DFT results

With HSE06 hybrid DFT, we obtain for Sn₂P₂S₆ (tin hypothiodiphosphate) in Pc a calculated least direct gap of 2.73 eV. With DFT (PBE), we obtain for Na₄MoO₅ in C2/c a calculated least direct gap of 2.87 eV. Calculations on GaSbO₄ (gallium antimonate) in I4₁md with HSE06 hybrid DFT yield a calculated least direct gap of 2.84 eV. Calculations on MnSn(BO₃)₂ in R-3 with r2SCAN meta-GGA yield a calculated least direct gap of 2.49 eV. Calculations on SiOBr2 in P-4 with HSE06 hybrid DFT yield a calculated least direct gap of 5.97 eV. With r2SCAN0, we obtain for CsLiSO₄ (caesium lithium sulphate) in P6₃ a calculated least direct gap of 8.47 eV, a density of 3.48 g/cm³ and an energy above competing phases of 9 meV/atom. With r2SCAN meta-GGA, we obtain for SrSiTeO₆ in P6₃22 a calculated least direct gap of 4.48 eV. With HSE06 hybrid DFT, we obtain for Ag₂ZnO₂ in C2/c a calculated least direct gap of 1.38 eV. With HSE06 hybrid DFT, we obtain for RbCaAs in P4/nmm a calculated least direct gap of 2.32 eV. Calculations on (Br₂)(NH₃)₂ in R-3m with rev-vdW-DF2 yield a calculated least direct gap of 2.41 eV. Calculations on beta-lithium orthovanadate with HSE06 hybrid DFT yield a calculated least direct gap of 5.83 eV. Experiment gives it an optical gap of 3.87 eV (single crystal, UV-visible transmission edge). Calculations on TlCl in Pm-3m with r2SCAN+rVV10 yield a calculated least direct gap of 2.36 eV. Experimentally, it has a smallest direct gap of 3.42 eV. Calculations on Mg₂ZrI₆ in P2₁/m with HSE06 hybrid DFT yield a calculated least direct gap of 0.67 eV. Calculations on BaFe(SO₄)₂ in P-1 with r2SCAN+U yield a calculated least direct gap of 3.49 eV. Calculations on K2Cu3Cl2F6 in R-3m with r2SCAN+rVV10 yield a calculated least direct gap of 0.63 eV. Calculations on RbYCdO₃ in Cmcm with HSE06 hybrid DFT yield a calculated least direct gap of 3.63 eV.